Simulation summary

Q: What does rev-vdW-DF2 give for Si2CSn (space group Cm)?
A: The density of states N(E) averaged over approximately EF ± 0.4 eV is 0.218 states/eV per atom.

Task: estimate the DFT-LDA result for Ba2HfTaO6 (space group P4/mmm) (remark: doubtful: it includes the strain energy of another functional's geometry).
Answer: ΔHf -3.49 eV/atom

In the lab, CdSiO3 (P21/c) shows a band gap of 5.1 eV (powder, 10 K, synchrotron UV-VUV luminescence excitation edge).
Q: What does PW91 give for CdSiO3 (space group C2/m)?
A: The calculated energy gap is 0.70 eV.

Q: What does r2SCAN meta-GGA give for Cd4STe3 (space group Pmm2)?
A: The average volume per atom is 32.5 A^3/atom.